Compound & Space group & System & observed & Method & Remark & Result \\
\hline
Br$_{3}$Cd$_{4}$Cl$_{2}$I$_{3}$ & - & atomically thin sheet & - & r2SCAN+D3(BJ) & doubtful & electron affinity 3.61 eV \\
Co$_{5}$Ni & P2/m, #10 & - & - & MEAM (force field) & - & lowest optical phonon at the zone centre (negative if imaginary) 133.5 cm⁻¹ \\
wurtzite HgTe(11-20) surface & P6$_{3}$mc, #186 & 11.5 Å thick & HgTe (F-43m): ionisation energy 5.5 eV (photoelectric threshold) & DFT-PBEsol & - & ionization energy 4.99 eV \\
Au2AgSn & P-6m2 & (11-20) surface, 4.2 Å film & - & rev-vdW-DF2 & doubtful: it includes the strain energy of another functional's geometry & surface energy 0.78 J/m2 \\
TaWSe4 & P-6m2 & neutral Ta vacancy, 24-atom cell, from the pure elements & - & PBE+D3(BJ) & - & defect formation energy 3.94 eV \\
rock-salt MgSe & Fm-3m & - & electronic permittivity 5.95 (rock-salt) & PBEsol+D3(BJ) & - & mean electronic relative permittivity 6.746 \\
ordered CdS$_{0.5}$Se$_{0.5}$ & P3m1, #156 & neutral vacancy on the Se sublattice, 36-atom cell, μ$_{i}$ = μ$_{i}$(pure element) & - & PBE+D3(BJ) & doubtful: it includes the strain energy of another functional's geometry & defect formation energy 2.59 eV \\
ordered InP$_{0.75}$Sb$_{0.25}$ & I-42m, #121 & - & - & PBE+D3(BJ) & - & energy of formation -0.14 eV/atom \\
AsNbSi(100) surface & P4/nmm, #129 & 5.2 Å thick & - & DFT-PBE & doubtful: it includes the strain energy of another functional's geometry & surface energy 1.91 J/m2 \\
alpha-quartz O$_{2}$Si & - & - & volume 12.62 Å³/atom (diffraction) & non-SCC DFTB (tight binding) & - & volume 12.3 Å³/atom \\
beta-AgMgSb & P4/nmm, #129 & - & - & DFT-PBE & - & lattice constant a 4.455 Å; lattice constant c 6.895 Å \\
Ge$_{4}$NbTi & Amm2, #38 & neutral C interstitial, supercell size: 30 atoms & - & r2SCAN+D3(BJ) & - & density of states within about 0.4 eV of the Fermi level 0.463 states/eV per atom \\
Al6AsP2Sb3 & Cm & (010) surface, 18.6 Å film & - & PBE0@PBE & - & computed smallest direct gap 2.168 eV \\
FeMoSi$_{2}$(001) surface & P2$_{1}$, #4 & 4.7 Å thick & - & vdW-DF-C09 & - & density of states within about 0.2 eV of the Fermi level 0.902 states/eV per atom; spin polarisation near the Fermi level -32.81 %; largest spin moment on one atom 1.773 μB \\
Al$_{2}$CoNi & P4/mmm, #123 & - & - & DFT-PBEsol & - & density of states within about 0.4 eV of the Fermi level 0.512 states/eV per atom; spin polarisation near the Fermi level 10.04 %; largest spin moment on one atom 0.483 μB \\
Al$_{4}$As$_{2}$InP$_{3}$ & Imm2, #44 & - & - & DFT-PBEsol & - & computed smallest direct gap 1.233 eV \\